Simulation summary

1. Li3Ag (P63/mmc), lithium-site magnesium, site fraction 1/18: PBEsol density of states within about 0.4 eV of the Fermi level 0.338 states/eV per atom
2. beta-InGaO3, (001) face, film thickness 11.8 Å: PBEsol+D3 ionization potential 6.4 eV
3. FeNi2Br6 (C2/m), two-dimensional (2D) nanosheet, number of layers: 1: PET-OMat-S (machine-learned potential) (remark: doubtful: it includes the strain energy of another functional's geometry) formation energy -0.5 eV/atom
4. CrVO4-type indium orthophosphate: LDA (remark: doubtful: it includes the strain energy of another functional's geometry) formation energy -2.3 eV/atom
5. Tl2NiSnTe4 (I-42m): PBEsol lattice constant a 8.348 Å, lattice constant c 6.460 Å, density 8.089 g/cm³, mean distance to the nearest neighbour 2.735 Å, shortest distance between two atoms 2.516 Å
6. Ti2CoCu (P21/m), (010) surface, 9.0 Å film: PBEsol (remark: doubtful: it includes the strain energy of another functional's geometry) surface energy 2.5 J/m2
7. Ga2AlPSb2 (P3m1), (11-20) surface, 4.2 Å film: PBEsol electron affinity 3.8 eV
8. ScInGa2O6 (Cm): RPBE (remark: doubtful: it includes the strain energy of another functional's geometry) formation energy -1.9 eV/atom
9. ZrGeTe4 (Cmc21), (110) face, film thickness 3.9 Å: r²SCAN calculated smallest direct gap 1.495 eV
10. ordered Si0.5Ge0.5 (P3m1), germanium-site tin (site 2 of 6), site fraction 1/18: PBE+D3(BJ) calculated widest gap near the Fermi level 0.311 eV, calculated gap between filled and empty levels 0.311 eV [measured: Si0.5Ge0.5 (alloy, amorphous): optical gap 1.45 eV (film, hydrogenated a-Si,Ge:H, about 50 at.% Ge, glow discharge, Tauc plot)]
11. Cu3Mg2CdP4 (P-42m): SevenNet-0 (machine-learned potential) volume 18 Å³/atom
12. TiCo (P4/mmm): PBEsol bulk modulus 181 GPa [measured: TiCo (Pm-3m): bulk modulus 154 GPa]
13. 4H-Cu (P63/mmc), neutral O interstitial, 36-atom cell: PBEsol density of states within about 0.4 eV of the Fermi level 0.286 states/eV per atom
14. K2PtF6 (potassium hexafluoroplatinate) (P-3), neutral hydrogen interstitial defect, 27 atoms per supercell: r²SCAN net spin moment of the cell 1 μB, largest spin moment on one atom 0.688 μB
15. Ba2SnRuO6 (P4/mmm): r²SCAN density of states within about 0.4 eV of the Fermi level 0.198 states/eV per atom, spin polarisation near the Fermi level -67.52 %, largest spin moment on one atom 1.430 μB
16. Cd3SeTe2 (I-4m2), (100) face, film thickness 6.8 Å: HSE06@PBE calculated smallest direct gap 2.066 eV
17. IrCoNiSi6 (I4mm), (100) surface, 5.8 Å film: PBE mean distance to the nearest neighbour 2.315 Å, distance between the film's outermost nuclei 3.995 Å, shortest distance between two atoms 2.267 Å
18. La3Pt3In2Ga (Amm2): r²SCAN density 10.31 g/cm³, mean distance to the nearest neighbour 2.889 Å, lattice constant a 4.138 Å, lattice constant b 13.33 Å, lattice constant c 7.597 Å, mean distance from In to its 12 nearest neighbours 3.224 Å
19. WHfTi2O8 (P2): PBEsol volume 12 Å³/atom
20. TaNb3AsP3 (Pmm2), neutral tantalum antisite on the niobium site (next to 2 As and 4 P), 32 atoms per supercell, pure elements as reference: r2SCAN+SOC (remark: doubtful: it includes the strain energy of another functional's geometry) formation energy 0.2 eV
21. PdNiSi2 (Pmc21), Li substituting for Pd, 25% Li: PBEsol lattice constant a 3.356 Å, lattice constant b 5.880 Å, lattice constant c 5.308 Å, mean distance from the doped site to its 10 nearest neighbours 2.593 Å, change in volume per atom -0.613 %
22. Bi3SbTe6 (Pm), two-dimensional (2D) nanosheet, number of layers: 1: LDA electron affinity 4.7 eV
23. gamma-aluminum trihydride, (010) face, film thickness 11.0 Å: LDA electron affinity 3.7 eV
24. ordered Sc0.5Al0.5N (Pmmn), (010) face, film thickness 10.9 Å: HSE06 calculated band gap 2.3 eV